| crystal | space group | system | theory | remark | result | lab value |
|---|---|---|---|---|---|---|
| AlB2-type NbB2 | P6/mmm | - | vdW-DF3-opt2 | - | lowest q = 0 optical phonon frequency ν_opt (minus sign if imaginary) 420.4 cm^-1 | - |
| NbW3Ni2Al6 | R3m | - | PET-OMat-S (machine-learned potential) | - | polycrystalline transverse sound velocity 3.507 km/s; θ_D^el 477.7 K | - |
| NbCuZn | Cmcm | - | PBEsol | - | lowest q = 0 optical phonon frequency ν_opt (minus sign if imaginary) 82.27 cm^-1; electron-phonon coupling strength λ 0.660; electronic mean free path ℓ at 300 K 2.279 nm | - |
| Sn5Ge4Si3 | Cm | - | HSE06 | - | density of states within about 0.4 eV of the Fermi energy 0.069 states/eV per atom | - |
| La2Sc3P4As | Imm2 | +0.8% biaxial strain in the (010) plane | r2SCAN | without LO-TO splitting | ω_max(Γ) 317 cm^-1 | - |
| Sr2AgMg | P4/mmm | - | MS2 | - | heat of formation -0.10 eV/atom | - |
| LaAuF6 | Fm-3m | - | SevenNet-l3i5 (machine-learned potential) | without LO-TO splitting | ω_max(Γ) 588 cm^-1 | - |
| L12 ZrAl3 | - | at 3 GPa | SevenNet-0 (machine-learned potential) | - | volume 16.8 Å3/atom | ZrAl3 (I4/mmm) at ambient pressure: volume 17.26 Å³/atom (diffraction) |